Calculated properties

triclinic Pt7Ni4 (P-1, No. 2), ε_biax = +1% in the (010) plane; MEAM (force field); cell volume per atom 13.8 Å3/atom
tetragonal Sc3Ni2Hg (P4/mmm, No. 123); MS1; cell volume per atom 17.6 Å3/atom
LuScTa2N4O2 (Fmm2); PBEsol; cell volume per atom 11.8 Å3/atom
orthorhombic H3GaNF3 (Aem2, No. 39); WC; cell volume per atom 9.0 Å3/atom; vs experimental value: volume = 9.14 Å³/atom (diffraction)
KCdCl2Br (P4/mmm); BLYP; cell volume per atom 32.7 Å3/atom
Au5Zn4Ge (P4/mmm), at 16 GPa; HSE06; cell volume per atom 14.8 Å3/atom
orthorhombic V5Co (Cmmm, No. 65), ε_biax = +0.75% in the (001) plane; MEAM (force field); cell volume per atom 13.1 Å3/atom
tetragonal Pt2Au3 (I4/mmm, No. 139); OFR2; cell volume per atom 16.3 Å3/atom